Calculated properties

Task: estimate the rSCAN result for PbTi2HfO6 in P4/mmm.
Answer: calculated band gap 0.00 eV

Q: What does rev-vdW-DF2 give for orthorhombic SiSe2 (ε_biax = +1.5% in the (001) plane)?
A: The electron effective mass is 0.62 electron masses.

Q: What does r2SCAN give for BiFe2AlO6 in R3 (-4.5% biaxial strain in the (0001) plane)?
A: The largest spin moment on one atom is 3.923 μB.

Q: What does PET-MAD-S 1.6 (machine-learned potential) give for PbSb2O6 in P-31m (+1.5% biaxial strain in the (11-20) plane)?
A: The volume is 15.1 Å³ per atom.
In the lab, unstrained PbSb2O6 (P-31m) shows a volume of 14.49 Å³/atom (diffraction).

Task: estimate the vdW-DF-C09 result for Ru4GeSi3 in R3.
Answer: formation energy -0.52 eV per atom

Task: estimate the LDA result for Mn3PtCo2Sb3 in P3m1.
Answer: density of states within about 0.2 eV of the Fermi level 0.434 states/eV per atom, spin polarisation near the Fermi level 89.20 % and largest spin moment on one atom 3.547 μB

Task: estimate the LDA result for Cu3Zn2Al5 in Cm.
Answer: formation energy -0.09 eV per atom

Q: What does PBEsol give for CuIn2GeO6 in P-6m2 (ε_biax = -1.2% in the (0001) plane)?
A: The volume is 11.6 Å³ per atom.

Task: estimate the PBEsol result for IrPt2NiSi4 in Pm.
Answer: shortest distance from Ni to its first shell of neighbours 2.352 Å and longest distance from Ni to its first shell of neighbours 2.875 Å

Task: estimate the SevenNet-l3i5 (machine-learned potential) result for RbSrFe4As4 in C2/m.
Answer: formation energy -0.42 eV per atom

Q: What does LDA give for GeSe2 in P-3m1 (remark: doubtful: it includes the strain energy of another functional's geometry)?
A: The energy relative to the Fdd2 structure is 42.17 meV/atom.

Task: estimate the HSE06@PBE result for HfGe3O8 in Cmmm (-3.6% biaxial strain in (001), no Poisson relaxation).
Answer: calculated band gap 4.59 eV

Q: What does rev-vdW-DF2 give for PtPdSe2S2 in P21 ([100] axis strained uniaxially by +3%)?
A: The lattice constant a is 5.797 Å, the lattice constant c is 5.736 Å, the density is 6.898 g/cm³, the mean distance to the nearest neighbour is 2.313 Å, the shortest distance from Pd to its first shell of neighbours is 2.350 Å and the longest distance from Pd to its first shell of neighbours is 2.503 Å.

Task: estimate the rVV10 result for BN in P63/mmc (+2% biaxial strain in the (0001) plane) (remark: without LO-TO splitting).
Answer: highest zone-center phonon 1221 cm⁻¹
In experiments on unstrained BN (hexagonal, P63/mmc), the highest zone-centre phonon is 1370 cm⁻¹ (Lorentz oscillator parameters from literature infrared data).

Task: estimate the PET-OMat-S (machine-learned potential) result for NbGe2 in I4/mmm (at p = 9 GPa).
Answer: volume 15.7 Å³ per atom

Task: estimate the PET-MAD-S 1.6 (machine-learned potential) result for In3GaSb2As2 in Pmm2.
Answer: shear modulus (Hill average) 25.31 GPa, Young's modulus (Hill average) 64.96 GPa, Poisson's ratio (Hill average) 0.283, Vickers hardness (empirical estimate) 3.822 GPa, longitudinal speed of sound in a polycrystal 3.876 km/s and transverse speed of sound in a polycrystal 2.131 km/s

Q: What does PBEsol give for BaSrZrTiO6 in F-43m?
A: The volume is 13.2 Å³ per atom.

Q: What does r2SCAN give for Ag3In3BiSb in Pm?
A: The volume is 24.7 Å³ per atom.

Q: What does PBEsol give for Y3Sc2InN6 in Cm?
A: The formation energy is -1.58 eV per atom.

Q: What does PET-MAD-S 1.6+D3(BJ) (machine-learned potential) give for W2SSe3 in P-6m2 (-3% uniaxial strain along [11-20])?
A: The energy relative to the unstrained cell is 11.58 meV/atom and the uniaxial stress, positive in tension is -6.250 GPa.

Task: estimate the r2SCAN result for orthorhombic CsPbCl3 in Pnma (on the lattice of CsPbBr3).
Answer: calculated smallest direct gap 3.918 eV

Task: estimate the GLLB-SC result for a sheet of GeTe.
Answer: hole mass (harmonic mean over directions) 0.238 m_e

Task: estimate the HSE06 result for PbBaZr2O6 in P4/mmm (+2% uniaxial strain along [100]).
Answer: calculated smallest direct gap 4.718 eV

Q: What does PBE give for GaAl2As3 in I-4m2 (ε_biax = -2% in the (001) plane)?
A: The energy relative to the unstrained cell is 6.698 meV/atom and the mean in-plane stress, positive in tension is -2.289 GPa.

Task: estimate the PBEsol+U result for BaSrTi2O6 in Fm-3m.
Answer: volume 12.5 Å³ per atom

Q: What does GFN1-xTB (tight binding) give for GaAl3As4 in Amm2 (+3% uniaxial strain along [100])?
A: The energy relative to the unstrained cell is 4.403 meV/atom and the uniaxial stress, positive in tension is 2.052 GPa.

Q: What does SevenNet-0 (machine-learned potential) give for SiSnGe2O8 in P2/m?
A: The shear modulus (Hill average) is 116.9 GPa and the Young's modulus (Hill average) is 298.1 GPa.

Task: estimate the rigid-ion Morse (force field) result for Sr7CaSn8O24 in Pm-3m.
Answer: lowest optical phonon at the zone centre (negative if imaginary) -121.8 cm⁻¹

Q: What does revPBE give for Co in Fm-3m?
A: The elastic constant C12 is 159.3 GPa, the elastic constant C44 is 135.7 GPa, the largest spin moment on one atom is 1.672 μB, the Poisson's ratio (Hill average) is 0.292, the longitudinal speed of sound in a polycrystal is 6.047 km/s and the transverse speed of sound in a polycrystal is 3.277 km/s.
Measurements on Co (Fm-3m) find a C12 of 160 GPa (298 K), a C44 of 92 GPa (298 K) and a Poisson's ratio of 0.337 (β (fcc), 298 K). Measurements on Co (P63/mmc) find a transverse speed of sound of 3.1 km/s (293 K). Measurements on Co (cubic close-packed (fcc), nanocrystalline, Fm-3m) find an ordered moment of 1.8 μB (film, 21.6 nm, for Co, 300 K, SQUID magnetometry). Measurements on Co (hcp, P63/mmc) find a longitudinal speed of sound of 5730 m/s, or 5.73 km/s (293 K).

Q: What does revTPSS give for Mn2STe in R3m (shear strain of +1.5% between the [0001] and [11-20] directions)?
A: The calculated band gap is 0.00 eV.

Task: estimate the r2SCAN result for HfTi7N8 in P2/m (ε_biax = -0.5% in the (100) plane).
Answer: volume 9.7 Å³ per atom

Task: estimate the MACE-MPA-0+D3(BJ) (machine-learned potential) result for Cu2InGaO4 in P-3m1 ([0001] axis strained uniaxially by +1%).
Answer: lowest optical phonon at the zone centre (negative if imaginary) 44.14 cm⁻¹